First-principles data

Q: What does HSE06 hybrid DFT give for rhombohedral AuCu3S2 [R32, #155] (+3% strain applied along the [0001] axis)?
A: The calculated E_g^dir is 1.960 eV.

Task: estimate the DFT (PBEsol) result for tetragonal MoHf7 [P4/mmm, #123].
Answer: density of states within about 0.2 eV of the Fermi energy 1.523 states/eV per atom

Q: What does PET-OMat-S (machine-learned potential) give for orthorhombic Pd4PtFe3 [Pmmm, #47]?
A: The atomic volume is 14 A^3/atom.

Q: What does DFT (PBEsol) give for tetragonal Au2CsPO4 [I-42m, #121]?
A: The calculated energy band gap is 0.0 eV.

Q: What does DFT (PBEsol) give for monoclinic SrCF [C2/m, #12]?
A: The K_0 is 57 GPa.

Q: What does HSE06 hybrid DFT give for eta-uranium trioxide (+1.8% shear, axes [100] and [010])?
A: The calculated energy band gap is 3.8 eV.
In the lab, unstrained UO3 (phase not stated) shows a band gap of 2.3 eV.

Q: What does HSE06 hybrid DFT give for Pb2Zn2S3Te [Amm2] (at 1 GPa)?
A: The maximum distance from Pb to its first-shell neighbors is 3.297 Å and the dilatation ΔV/V is -2.319 %.

Q: What does DFT (PBEsol) give for tetragonal Al3Pt4ErSr2 [P-4m2, #115]?
A: The net spin moment is 0.3 μB per atom.

Task: estimate the DFT (PBEsol) result for rhombohedral cesium triiodide (CsI3) [R-3m, #166].
Answer: electron band mass 1.06 m_e

Task: estimate the DFT (PBEsol) result for orthorhombic Mg3TeSe2 [Immm, #71] (-1% isotropic strain within the (010) plane).
Answer: atomic volume 22 A^3/atom

Q: What does DD-r2SCANH give for Ca2TeF2 [P-3m1] (-1.5% biaxial strain in the (11-20) plane)?
A: The calculated E_g^dir is 3.317 eV.

Q: What does PET-OMat-S (machine-learned potential) give for rhombohedral In2ScKBr6 [R3, #146] (external pressure of 3 GPa)?
A: The atomic volume is 31 A^3/atom.

Q: What does BEEF-vdW give for orthorhombic Cu3AgSr4 [Pmm2, #25] (uniaxially strained by +1% along [100], zero transverse strain)?
A: The density of states within about 0.2 eV of the Fermi energy is 0.574 states/eV per atom.

Q: What does DFT (PBEsol) give for tetragonal Mn2Fe3 [I4/mmm, #139]?
A: The atomic volume is 11 A^3/atom.

Q: What does HSE06 hybrid DFT give for hexagonal V2U [P6/mmm, #191]?
A: The calculated energy band gap is 0.0 eV.

Task: estimate the r2SCAN meta-GGA result for cubic AlAgPtSc [F-43m, #216].
Answer: K_0 138 GPa

Q: What does HSE06 hybrid DFT give for tetragonal PdPtCo2 [P4/mmm, #123] (-0.5% strain applied along the [001] axis)?
A: The density of states within about 0.2 eV of the Fermi energy is 0.452 states/eV per atom, the spin polarisation near the Fermi level is -53.60 % and the maximum local spin moment is 2.380 Bohr magnetons.

Q: What does r2SCAN meta-GGA give for SrRuNi3O8 [R-3m]?
A: The density of states within about 0.4 eV of the Fermi energy is 0.315 states/eV per atom, the spin polarisation near the Fermi level is 29.96 % and the maximum local spin moment is 1.926 Bohr magnetons.

Task: estimate the HSE06 hybrid DFT result for tetragonal W2SO5 [P4mm, #99] (+2.4% shear, axes [001] and [110]).
Answer: calculated energy band gap 1.6 eV

Q: What does r2SCAN meta-GGA give for MgIn7La4Pt2Li2 [P1] (-1% biaxial strain in the (001) plane)?
A: The atomic volume is 24 A^3/atom.

Task: estimate the rev-vdW-DF2 result for TiAg [Pm-3m].
Answer: net spin moment 0.5 μB per atom

Q: What does DFT (PBEsol) give for orthorhombic Ni3Cr3Ca2SrP6 [F222, #22] (external pressure of 3 GPa)?
A: The calculated energy band gap is 0.0 eV.

Task: estimate the SOGGA11 result for monoclinic AgSeO2F [P21/m, #11].
Answer: electron band mass 0.81 m_e

Q: What does DFT-LDA give for Pt3ZrTeSe7 [P3m1]?
A: The density of states within about 0.4 eV of the Fermi energy is 0.281 states/eV per atom.

Q: What does CHGNet 0.3.0 (machine-learned potential) give for cubic zirconium dodecaboride (ZrB12) [Fm-3m, #225] (+1.2% isotropic strain within the (111) plane)?
A: The atomic volume is 8 A^3/atom.
In experiments on unstrained ZrB12 (Fm-3m), the volume is 7.81 Å³/atom (140 K, diffraction).

Q: What does DFT (PBEsol) give for tetragonal potassium oxopentachloromolybdate(V) (K2MoOCl5) [I4mm, #107] (remark: doubtful)?
A: The electron band mass is 1.61 m_e.

Task: estimate the HSE12s+SOC result for cubic InCa [Pm-3m, #221] (in the unit cell of CaLi) (remark: doubtful).
Answer: Poisson's ratio (Voigt–Reuss–Hill average) 0.168

Q: What does r2SCAN meta-GGA give for rhombohedral Hg3Mg4Se3Te4 [R3m, #160]?
A: The calculated energy band gap is 0.6 eV.

Q: What does HSE06 hybrid DFT give for orthorhombic aluminum tetraoxycarbide (Al4CO4) [Cmc21, #36] (+1% isotropic strain within the (001) plane)?
A: The calculated energy band gap is 5.2 eV.

Task: estimate the r2SCAN+rVV10 result for triclinic C10H12N2O8S2 [P-1, #2] (external pressure of 0.5 GPa).
Answer: atomic volume 10 A^3/atom
In experiments on C10H12N2O8S2 (P-1) at ambient pressure, the volume is 10.53 Å³/atom (diffraction).

Task: estimate the r2SCAN meta-GGA result for tetragonal Ni4Co3 [I4/mmm, #139] (external pressure of 6 GPa).
Answer: density of states within about 0.2 eV of the Fermi energy 0.880 states/eV per atom, spin polarisation near the Fermi level -71.88 % and maximum local spin moment 1.889 Bohr magnetons

Task: estimate the rVV10 result for monoclinic C4H10N4S2 [P21/c, #14].
Answer: heat of formation -0.1 eV atom⁻¹